First-principles data

DFT-PBEsol gives ordered Ta0.5Nb0.5P in Imm2, no. 44 an electronic DOS in a window of about ±0.2 eV centered on the Fermi energy of 0.183 states/eV per atom and a mean Fermi velocity ⟨vF⟩ of 3.609 10⁵ m/s. PBE+SOC predicts that GeInSbS4 in I-4m2 (remark: doubtful) has an electronic DOS in a window of about ±0.2 eV centered on the Fermi energy of 0.090 states/eV per atom. DFT-r2SCAN gives HfWTi2Si4 in Pm, no. 6 (ε_biax = +3% in the (010) plane) an electronic DOS in a window of about ±0.2 eV centered on the Fermi energy of 0.483 states/eV per atom and a mean in-plane stress σ∥ (positive = tensile) of 7.336 GPa. WC predicts that TiNbN2 in I41/amd has an electronic DOS in a window of about ±0.2 eV centered on the Fermi energy of 0.456 states/eV per atom. rSCAN predicts that CSi5 in P3m1, no. 156 has an electronic DOS in a window of about ±0.2 eV centered on the Fermi energy of 0.063 states/eV per atom. DFT-PBEsol predicts that hcp rhenium has an electronic DOS in a window of about ±0.2 eV centered on the Fermi energy of 0.844 states/eV per atom and a mean Fermi velocity ⟨vF⟩ of 5.558 10⁵ m/s. DFT-PBE predicts that IrCoNi2Si4 in Pm, no. 6 has an electronic DOS in a window of about ±0.2 eV centered on the Fermi energy of 0.347 states/eV per atom. DFT-PBEsol predicts that Ta2Rh in I4/mcm, no. 140 has an electronic DOS in a window of about ±0.2 eV centered on the Fermi energy of 0.699 states/eV per atom. DFT-PBE gives TiInO3 in R3c, no. 161 an electronic DOS in a window of about ±0.2 eV centered on the Fermi energy of 0.570 states/eV per atom. vdW-DF-C09 gives ordered PtSe1.5Te0.5 in P3m1, no. 156 an electronic DOS in a window of about ±0.2 eV centered on the Fermi energy of 0.564 states/eV per atom. DFT-PBEsol gives HfWCSi in R3m, no. 160 an electronic DOS in a window of about ±0.2 eV centered on the Fermi energy of 0.400 states/eV per atom and a mean Fermi velocity ⟨vF⟩ of 3.898 10⁵ m/s. LAK gives ordered PdGe0.5Si0.5 in P21/m, no. 11 an electronic DOS in a window of about ±0.2 eV centered on the Fermi energy of 0.259 states/eV per atom. DFT-r2SCAN gives AuTe2I in Pmma, no. 51 (under +1.5% shear between [010] and [100]) (remark: doubtful) an electronic DOS in a window of about ±0.2 eV centered on the Fermi energy of 0.100 states/eV per atom. DFT-r2SCAN predicts that YIn2GaN4 in Pmm2, no. 25 (remark: doubtful) has an electronic DOS in a window of about ±0.2 eV centered on the Fermi energy of 0.025 states/eV per atom. DFT-PBEsol gives TaWCo4 in F-43m, no. 216 (spin-unpolarized) an electronic DOS in a window of about ±0.2 eV centered on the Fermi energy of 1.720 states/eV per atom. r2SCAN+rVV10 predicts that Pb2SnTiS6 in Pmm2 has an electronic DOS in a window of about ±0.2 eV centered on the Fermi energy of 0.068 states/eV per atom. DFT (LDA) predicts that ordered W0.5Mo0.5N in Pmm2, no. 25 (ε_[100] = -2%, uniaxial) (remark: doubtful: the average over energy may be far from the value at the Fermi level itself, and can even change the other way) has an electronic DOS in a window of about ±0.2 eV centered on the Fermi energy of 0.514 states/eV per atom. DFT-r2SCAN predicts that NaPb3 in P4/mmm, no. 123 ((110) in-plane biaxial strain of -2.25%, no out-of-plane cell relaxation) (remark: doubtful) has an electronic DOS in a window of about ±0.2 eV centered on the Fermi energy of 0.461 states/eV per atom, a mean Fermi velocity ⟨vF⟩ of 6.250 10⁵ m/s and an energy difference ΔE with respect to the unstrained lattice of 8.289 meV per atom. SCAN predicts that Cu2MgSnS4 in P-3m1 (at 2 GPa) has an electronic DOS in a window of about ±0.2 eV centered on the Fermi energy of 0.538 states/eV per atom. r2SCAN+rVV10 predicts that TaMoS3Se in P3m1, no. 156 has an electronic DOS in a window of about ±0.2 eV centered on the Fermi energy of 0.392 states/eV per atom. PBE+D3(BJ) predicts that VSnSe4 in P3m1, no. 156 (in the VSnS4 lattice) has an electronic DOS in a window of about ±0.2 eV centered on the Fermi energy of 0.363 states/eV per atom, a spin polarization near EF of 35.61 % and a maximum local spin moment of 1.074 μ_B. rev-vdW-DF2 predicts that CoAuSb4 in C2/m has an electronic DOS in a window of about ±0.2 eV centered on the Fermi energy of 0.580 states/eV per atom. vdW-DF2 gives rock-salt SnP in Fm-3m (-4.5% uniaxial strain along [001]) an electronic DOS in a window of about ±0.2 eV centered on the Fermi energy of 0.407 states/eV per atom and a stress along the uniaxial loading direction (positive for tension) of -5.564 GPa. WC gives FeCoB2 in P21/m an electronic DOS in a window of about ±0.2 eV centered on the Fermi energy of 0.473 states/eV per atom and a maximum local spin moment of 0.836 μ_B. DFT (LDA) gives CoNi3Ge2Si2 in Pm an electronic DOS in a window of about ±0.2 eV centered on the Fermi energy of 0.299 states/eV per atom. DFT-PBEsol gives C15 ZrFe2 (ε_[110] = -2.25%, uniaxial) an electronic DOS in a window of about ±0.2 eV centered on the Fermi energy of 0.895 states/eV per atom, a spin polarization near EF of -14.09 %, a maximum local spin moment of 1.725 μ_B, an energy difference ΔE with respect to the unstrained lattice of 4.938 meV per atom and a stress along the uniaxial loading direction (positive for tension) of -4.785 GPa. In experiments on unstrained ZrFe2 (Fd-3m), the ordered moment is 2.11 μB (single crystal, for Fe, 4.2 K, polarized and unpolarized neutron diffraction). DFT-r2SCAN gives BeNi in Pm-3m, no. 221 an electronic DOS in a window of about ±0.2 eV centered on the Fermi energy of 0.468 states/eV per atom and a mean Fermi velocity ⟨vF⟩ of 4.368 10⁵ m/s. PBEsol+SOC predicts that hcp Hf in P63/mmc has an electronic DOS in a window of about ±0.2 eV centered on the Fermi energy of 0.826 states/eV per atom and a mean Fermi velocity ⟨vF⟩ of 3.569 10⁵ m/s. AM05 gives Fe2Pt2Pd3 in I4/mmm, no. 139 an electronic DOS in a window of about ±0.2 eV centered on the Fermi energy of 1.322 states/eV per atom, a spin polarization near EF of -22.86 % and a maximum local spin moment of 2.931 μ_B. LDA (VWN) predicts that Cu2NiIn in F-43m (at 10 GPa) has an electronic DOS in a window of about ±0.2 eV centered on the Fermi energy of 0.403 states/eV per atom and a mean Fermi velocity ⟨vF⟩ of 8.503 10⁵ m/s. DFT-PBEsol predicts that CoNi3Al4 in P4/mmm, no. 123 ((001) in-plane biaxial strain of +1.5%, no out-of-plane cell relaxation) has an electronic DOS in a window of about ±0.2 eV centered on the Fermi energy of 0.631 states/eV per atom, an energy difference ΔE with respect to the unstrained lattice of 5.799 meV per atom and a mean in-plane stress σ∥ (positive = tensile) of 5.268 GPa. DFT-PBEsol predicts that NiB (nickel monoboride) in P63/mmc, no. 194 (ε_biax = +1% in the (0001) plane) has an electronic DOS in a window of about ±0.2 eV centered on the Fermi energy of 0.551 states/eV per atom, a mean Fermi velocity ⟨vF⟩ of 3.835 10⁵ m/s, an energy difference ΔE with respect to the unstrained lattice of 1.367 meV per atom and a mean in-plane stress σ∥ (positive = tensile) of 2.829 GPa.